With r2SCAN, we obtain for Ta6Co16Ge7 in #225 a volume of 12.5 Å^3/atom.
Calculations on NdMnSi2 in #63 with r2SCAN yield a volume of 18.5 Å^3/atom.
Calculations on V8MoCr2 in C2/m with r2SCAN yield a volume of 13.2 Å^3/atom.
With r2SCAN, we obtain for Ag2Cr2O7 in #2 a volume of 13.3 Å^3/atom. Experimentally, it has a volume of 13.74 Å³/atom (diffraction).
Calculations on Zr2ZnC in #194 with r2SCAN yield a volume of 17.1 Å^3/atom.
With r2SCAN, we obtain for ordered In0.25Al0.75N in #8 a volume of 11.6 Å^3/atom.
Calculations on NiSnSb2 in #2 with r2SCAN yield a volume of 23.9 Å^3/atom.
With r2SCAN, we obtain for ordered MgTe0.25S0.75 in #221 a volume of 20.0 Å^3/atom.